First-principles data

We ran PBEsol on ScInN2 in Pmm2 (superlattice with a 3 + 3 repeat) and found that its mean atomic volume is 14.8 Å^3/atom.

We ran MACE-MPA-0 (machine-learned potential) on Sc3TiNiPt in Pmma (superlattice with a 2 + 2 repeat) and found that its mean atomic volume is 18.0 Å^3/atom.

When FeNiZn4Cd2 in P4/mmm is calculated with LDA, the net spin moment is 0.25 μB/atom.

We ran MACE-MPA-0 (machine-learned potential) on CrFeGe2 in Fm-3m and found that its Voigt–Reuss–Hill shear modulus is 15.25 GPa, its E_VRH is 42.98 GPa, its c11 is 122.0 GPa, its c12 is 56.85 GPa, its c44 is 8.67 GPa and its maximum phonon frequency at Γ (simulation cell) is 149.1 cm-1.

We ran PET-OMAD-S (machine-learned potential) on YSiGe in P6/mmm (superlattice with a 1 + 1 repeat) and found that its mean atomic volume is 19.8 Å^3/atom.

We ran rev-vdW-DF2 on 1T-NbTe2 in P-3m1 and found that its calculated E_g is 0.00 eV. When NbTe2 (C2/m) is measured, the band gap is 0 eV (a metal, no gap).

When AgCuAl2Se2Te2 in C2 is calculated with mBJ, the m_e* is 0.21 m_0.

When TaCo3 in I4/mmm is calculated with MACE-MPA-0 (machine-learned potential), the mean atomic volume is 12.3 Å^3/atom. Measurements on TaCo3 (Pm-3m) find a volume of 12.36 Å³/atom (diffraction).